First-principles data

Formula; Symmetry; System; Functional; Remark; Volume per atom [Å3/atom]; lab value
Cu2AlGaO4; Imm2; -; DFT (r2SCAN); -; 10.4; -
alpha-GaN; -; -; revPBE; -; 12.1; volume = 11.52 Å³/atom (diffraction)
Ni2Pt; I4/mmm, #139; -; MEAM (force field); doubtful: it relaxed to a cell whose proportions differ from the given one's by over 8%; 12.5; -
SnPb6Se7; I4/mmm, #139; -1% uniaxial deformation along [001]; GFN1-xTB (tight binding); -; 25.2; -
Pb4SSeTe2; P3m1; -; DFT-PBE; -; 40.1; -
ZrSi3O8; P-4m2, #115; at 12 GPa; RPBE; -; 9.9; -
VMnLiF6; P42nm, #102; -; PET-OMat-S (machine-learned potential); -; 12.3; volume = 11.72 Å³/atom (293 K, diffraction)
ordered Al0.5In1.5O3; R3, #146; +0.8% equibiaxial strain in (0001); DFT-PBE; -; 12.0; -
AlIn2Sb3; Imm2, #44; -; DFT-PBEsol; -; 32.6; -
ordered W0.25Mo0.75; P2/m, #10; -; DFT (LDA); -; 15.2; -
CoPd2Ni; Pmm2; -; MACE-MPA-0 (machine-learned potential); -; 13.4; -
HgBr; I4/mmm; -; r²SCAN+D3(BJ); -; 30.4; volume = 30.00 Å³/atom (diffraction)
NbTaCN; P-6, #174; +0.75% equibiaxial strain in (11-20); DFT-PBE; -; 12.0; -
Ca2AlTaO6; P4/mmm; -; DFT-PBEsol; -; 11.6; -
ScPb2TaO6; Amm2; -1% biaxial strain in the (001) plane; PET-OMat-S (machine-learned potential); -; 14.0; -
InAlPSb; R3m; -; PBE+D3(BJ); -; 27.1; -